First-principles data

Compound	Symmetry	System	Functional	Calculated energy gap [eV]	expt.
MoNi3	Pmmn	+2.25% shear strain between [010] and [001]	RPBE	0.0	-
TiGe	F-43m	-	HSE03	0.5	-
SnSi2GeO8	C2	uniaxial [010] strain of +2.4%	DFT-LDA	3.3	-
Fe3Co2Pd5	C2/m	(100) biaxial strain, ε = +1.6%	DFT-LDA	0.0	-
Nb5MoN6	Amm2	-	rev-vdW-DF2	0.0	-
CdZnSSe	Cm	-	HSE06@PBE	1.9	Cd0.5Zn0.5S0.5Se0.5 (wurtzite, P63mc): band gap = 2.43 eV (film, 300 K, optical transmission)
YSi2TaO8	I-4m2	strained +4.5% in shear between [001] and [110]	DFT-LDA	3.4	-
cubic perovskite AgTaO3	-	(001) biaxial strain, ε = +1.5%	DFT-LDA	1.5	-
Al2PAs	R3m	+3% biaxial strain in the (0001) plane	GW (G0W0 from PBE)	2.0	-
CuAl2O2S2	Imma	-	DFT (PBE)	0.0	-
Ru2Ni6GeSi3	Pm	-	vdW-DF-C09	0.0	-
α-cristobalite SiO2	-	-	PBE0@PBE	8.2	SiO2 (phase not stated): band gap = 8.6 eV
B27 TiSi	-	+1.6% uniaxial deformation along [010], cell otherwise fixed	DFT (PBEsol)	0.0	unstrained TiSi (Pnma): band gap = 0 eV (metallic, no gap)
GeI2	-	freestanding sheet	DFT (PBEsol)	2.0	-
CdSc2Te4	I-4	-	HSEsol	2.2	-
Ni3Ag3Sn2	P-4m2	(110) biaxial strain, ε = -2%	DFT-LDA	0.0	-
HfWO4	P21/c	uniaxial [010] strain of -0.5%	DFT-LDA	0.0	-
Ca2Bi	I4/mmm	in the unit cell of Sr2Bi	DFT (PBE)	0.0	-
Ga4Te2SeS	P3m1	-	PBE+D3(BJ)	0.3	-
Sr2ZrVS6	P-3m1	-	DFT (PBE)	0.0	-
Mg4GeSiO8	F-43m	in the unit cell of Mg4PbSiO8	DFT (PBEsol)	3.1	-
MnNiP	P-62m	+1.6% biaxial strain in (11-20), no Poisson relaxation	DFT (PBEsol)	0.0	-
CsRbPb2Br6	P4/mmm	-	HSE06 hybrid DFT	2.4	-
Ga2NCl	-	sheet	GLLB-SC	3.4	-